Ag2Bi2Al2S3Cl8 (P-62c): theory against experiment

Band gap. Calculations give 2.14 eV with r²SCAN+rVV10 and 2.82 eV with hybrid DFT (HSE06). Measurements give 2.2 eV (powder, diffuse reflectance).